DFT results

r²SCAN+rVV10 gives MgCdZnTe₃ (010) (space group No. 44) (6.7 Å thick) a calculated band gap of 2.08 eV.
WC predicts that Y₈GaSe₄S₃ (space group No. 166) has a density of states within about 0.4 eV of the Fermi level of 0.371 states/eV per atom.
r2SCAN meta-GGA predicts that Zr₆IrCu₅ (space group No. 65) has a lattice constant a of 4.589 Å, a lattice constant b of 13.77 Å, a lattice constant c of 6.593 Å, a density of 8.425 g/cm³, a mean distance to the nearest neighbour of 2.778 Å and a shortest distance between two atoms of 2.750 Å.
HSE06 hybrid DFT gives a neutral Sn antisite on the Cd site (Sn_Cd) (site 2 of 2) in Cd₃SnSe₄ (space group No. 123) (simulation box of 32 atoms) a density of states within about 0.4 eV of the Fermi level of 0.111 states/eV per atom.
DFT-LDA gives a neutral native I interstitial (Iᵢ) in Ca₂AsI (space group No. 166) (relative to the pure elements, supercell of 28 atoms) (remark: doubtful: it includes the strain energy of another functional's geometry) a formation energy of 0.39 eV.
HSE06 hybrid DFT predicts that Fe replacing Cu (Fe_Cu) (site 2 of 2) in beta-copper(II) orthovanadate (1 of 6 replaced) (remark: not the ground state; doubtful: the cells may be in different spin or electronic states, so their differences needn't come from the stated change) has a calculated widest gap near the Fermi level of 1.669 eV, a calculated gap between filled and empty levels of 0.587 eV and a net spin moment of the cell of 3 μB. Experimentally, undoped Cu3V2O8 (P-1) has a band gap of 2.18 eV (powder, diffuse reflectance).
DFT (PBEsol) predicts that HfAgZn (11-20) (space group No. 187) (11.3 Å thick) has a surface energy of 1.74 J/m².
rVV10 predicts that Cu₂RhI₆ (space group No. 148) has a calculated band gap of 0.00 eV.
optPBE-vdW gives the (010) surface plane of suredaite (PbSnS₃) (7.8 Å thick) an electron affinity of 4.04 eV.
DD-RSH-CAM gives a neutral Mg vacancy in Mg2Ga3AlO8 (space group C2/m) (28-atom cell) (remark: doubtful) a calculated widest gap near the Fermi level of 2.926 eV.
r2SCAN meta-GGA predicts that CdSiPAs (space group No. 9) has a calculated smallest direct gap of 1.468 eV.
DFT (PBEsol) predicts that SrCo₂PAs (100) (space group No. 107) (3.8 Å thick) has a surface energy of 1.32 J/m².
r²SCAN+SOC gives Pd replacing Ag (Pd_Ag) in SrAu₂Ag₂ (space group No. 139) (1 of 10 replaced) a substitution energy of -0.30 eV.
PET-OMat-S+D3(BJ) (machine-learned potential) predicts that ordered HfSe₀.₅S₁.₅ (space group No. 6) has a volume of 22.6 Å³ per atom.
optB88-vdW predicts that Ti₄TaW₁₃ (space group No. 8) (distant pair) has a density of states within about 0.4 eV of the Fermi level of 0.778 states/eV per atom.
DFT-LDA gives a neutral Rh antisite on the Nb site (Rh_Nb) in NbRhNi₄ (space group No. 216) (simulation box of 24 atoms) a density of states within about 0.4 eV of the Fermi level of 1.403 states/eV per atom, a net spin moment of the cell of 0.013 μB and a largest spin moment on one atom of 0.003 μB.